Na2TlBi3 (P-3m1) by r²SCAN+rVV10 => bulk modulus B 22 GPa
HgCd2SeS2 (Imm2) by r²SCAN+rVV10 => bulk modulus B 59 GPa
ReCuAl2 (P4/mmm) by r2SCAN meta-GGA => bulk modulus B 186 GPa
Sc2PdB3C3Bi (P-6) by r2SCAN meta-GGA => bulk modulus B 113 GPa
Au3Sn2Sb (P63/mmc) by r²SCAN+rVV10 => bulk modulus B 94 GPa
Ti4In2B2C (R-3m) by r2SCAN meta-GGA => bulk modulus B 148 GPa
KBeAs (P63/mmc) by r²SCAN+rVV10 => bulk modulus B 44 GPa
Li5V3O8 (C2/m) by r²SCAN+U => bulk modulus B 122 GPa
Li4Ag2Te3 (P-3m1) by r²SCAN+D4 => bulk modulus B 34 GPa
Rb2GeBr6 (Fm-3m) by r²SCAN+rVV10 => bulk modulus B 18 GPa
Sr2Sb2O7 (Imma) by r2SCAN meta-GGA => bulk modulus B 149 GPa
BaB4O7 (P21212) by r2SCAN meta-GGA => bulk modulus B 165 GPa
Mg4NbRh5 (P4/m) by r2SCAN meta-GGA => bulk modulus B 140 GPa
Sc5C2S3 (R-3m) by r2SCAN meta-GGA => bulk modulus B 124 GPa
LiMn3Te4 (P-43m) by r2SCAN meta-GGA => bulk modulus B 35 GPa
Ni3CdZn2Al12 (P4/mmm) by DFT (PBEsol) => bulk modulus B 92 GPa
Hf4CN3 (P4/mmm) by r2SCAN meta-GGA => bulk modulus B 272 GPa
ScNbO4 (I41md) by r2SCAN meta-GGA => bulk modulus B 203 GPa
Zn3CoTe4 (P-43m) by r²SCAN+rVV10 => bulk modulus B 52 GPa
YSnRuO6 (Pna21) by r2SCAN meta-GGA => bulk modulus B 181 GPa
Sc3HgO (Pm-3m) by r2SCAN meta-GGA => bulk modulus B 116 GPa
Ag2HgSiTe4 (I-42m) by r²SCAN+rVV10 => bulk modulus B 48 GPa
Mn2GeO4 (Fd-3m) by r²SCAN+U => bulk modulus B 173 GPa [expt.: Mn2GeO4 (olivine, Pnma): bulk modulus 123 GPa (powder, 300 K, high-pressure synchrotron x-ray diffraction)]
NiCuSi4 (P4/mmm) by r2SCAN meta-GGA => bulk modulus B 136 GPa
TiVPt4 (Pmmm) by DFT (PBEsol) => bulk modulus B 262 GPa
Ti6Os5Cd (P4/mmm) by DFT (PBEsol) => bulk modulus B 214 GPa
RbWSbO6 (P4122) by r2SCAN meta-GGA => bulk modulus B 129 GPa
Ra2U2O7 (Fd-3m) by r²SCAN+U => bulk modulus B 119 GPa
SrLa3Mn4Sn4 (Pm) by r2SCAN meta-GGA => bulk modulus B 56 GPa
ScZrTa2N4 (P-3m1) by r2SCAN meta-GGA => bulk modulus B 299 GPa
coesite (SiO2) (C2/c) by r2SCAN meta-GGA => bulk modulus B 105 GPa [expt.: bulk modulus 103 GPa (coesite-I (monoclinic), single crystal, single-crystal XRD in diamond anvil cell)]
PbPt4Rh3O8 (R-3m) by r2SCAN meta-GGA => bulk modulus B 188 GPa